Computed values

VCo3Ga4 in P4/mmm was studied in PBEsol+SOC, where its density of states within about 0.2 eV of the Fermi energy equals 0.601 states/eV per atom. Nb3Se2Te4 in P3m1 (at 1 GPa) was studied in LDA, where its density of states within about 0.2 eV of the Fermi energy equals 0.982 states/eV per atom. Within r2SCAN, FrNa2I2Br in Cm is found to have an average nearest-neighbor distance at the 6-coordinate Na site of 3.213 angstrom. Ta3CrMo2Co3Pt3 in P-1 was studied in PBEsol, where its atomic volume equals 14 A^3/atom. Within HSEsol, YHfIr2Al in I-4m2 is found to have a theoretical band gap of 0.0 eV. Within PET-MAD-S 1.6+D3(BJ) (machine-learned potential), Cu2Al2SeSTe2 in C2 is found to have an atomic volume of 23 A^3/atom. Within MS-B86bl, MgTaCo2 in P4/mmm (-0.8% biaxial strain parallel to (001)) is found to have a theoretical band gap of 0.0 eV. ZrCoSi2 in R-3m was studied in PBEsol, where its Debye temperature from elastic constants equals 553.9 K. Fe3N2 in I4/mmm (uniaxially strained by +1.5% along [100]) was studied in HSE06 (remark: not the ground state), where its net spin moment equals 0.0 μB per atom. Rb2CaCl2Br2 in I4/mmm was studied in PET-MAD-S 1.6 (machine-learned potential), where its ΔE_f equals -2.4 eV/atom. Fr2Li2Hg2TeSe3 in C2 was studied in vdW-DF-cx (remark: doubtful: it includes the strain energy of another functional's geometry), where its ΔE_f equals -0.9 eV/atom. Heusler FeCo2Ge in Fm-3m (-1.2% uniaxial strain along [110]) was studied in PBEsol, where its net spin moment equals 1.3 μB per atom. Measurements on unstrained FeCo2Ge (full-Heusler, Fm-3m) find a saturation moment per atom of 1.435 μB. SrHfV2O8 in C2/m (uniaxially strained by -1.5% along [001]) was studied in r2SCAN (remark: without LO-TO splitting), where its highest optical phonon frequency at Γ equals 975 cm^-1. RbLaSnBr6 in P312 was studied in r2SCAN, where its atomic volume equals 42 A^3/atom. MnRu2As in Fm-3m was studied in r2SCAN, where its lowest q = 0 optical phonon frequency ν_opt (minus sign if imaginary) equals 174.7 cm^-1. Ge5Si in I-4m2 (+1.6% biaxial strain in (001), no Poisson relaxation) was studied in GFN1-xTB (tight binding), where its E_strained − E_unstrained equals 5.873 meV atom⁻¹ and its half-trace of the in-plane stress tensor (compression negative) equals 2.349 GPa. Within r2SCAN, Ga5N2AsSb2 in Cm is found to have a density of states within about 0.2 eV of the Fermi energy of 0.080 states/eV per atom. HfSn2 in Cmcm (-0.75% biaxial strain parallel to (001)) was studied in r2SCAN, where its lowest q = 0 optical phonon frequency ν_opt (minus sign if imaginary) equals 60.67 cm^-1. Within optB86b-vdW, calcium monophosphide in P-6m2 is found to have a theoretical band gap of 0.3 eV. Mg2CdZnSe4 in P-42m (same cell size and shape as Mg2CdZnS4) was studied in r2SCAN, where its lowest q = 0 optical phonon frequency ν_opt (minus sign if imaginary) equals 22.85 cm^-1, its ⟨ε_∞⟩ equals 5.239, its static refractive index n(0) averaged over directions equals 2.289 and its extraordinary minus ordinary refractive index equals -0.024. Within r2SCAN, Ti3Pt3PbSi2 in Imm2 is found to have a hole conductivity effective mass (directional harmonic mean) of 0.700 mₑ. Within rev-vdW-DF2, Li3PTeSe3 in Cm (+0.75% biaxial strain parallel to (100)) is found to have a theoretical band gap of 1.5 eV. Within WC, Heusler MnFe2Ga (remark: not the ground state; doubtful: the result may owe much to the strain of another method's geometry) is found to have a maximum atom-resolved spin moment of 1.912 μB. Within rVV10, niobium disulfide in C2/m is found to have an atomic volume of 20 A^3/atom. Within DD-PBE0, PtS2Cl2 in C2/m is found to have a theoretical band gap of 1.3 eV. BaCu2GeSe4 in I222 (-0.75% biaxial strain in the (001) plane) was studied in LDA, where its atomic volume equals 24 A^3/atom. Within r2SCAN+SOC, TiNbS in P4/nmm is found to have a theoretical band gap of 0.0 eV. NbVN2 in Pmm2 ((3+3) SL) was studied in r2SCAN, where its ΔE_f equals -1.3 eV/atom. Within r2SCAN+D3(BJ), Li2HfCl6 in R-3 (-1% uniaxial strain along [11-20]) (remark: without LO-TO splitting) is found to have a highest optical phonon frequency at Γ of 335 cm^-1. RhPt2Zn4 in I4/mmm was studied in r2SCAN, where its lattice parameter a equals 5.783 angstrom, its c-axis lattice parameter equals 6.379 angstrom, its D_calc equals 11.75 g/cm³ and its nearest-neighbor distance averaged over all atoms equals 2.593 angstrom. LiBTiO4 in I-4 was studied in PBEsol, where its ΔE_f equals -2.7 eV/atom. MgCdPtO4 in Imma was studied in r2SCAN+D3(BJ)-ATM, where its hole conductivity effective mass (directional harmonic mean) equals 1.920 mₑ.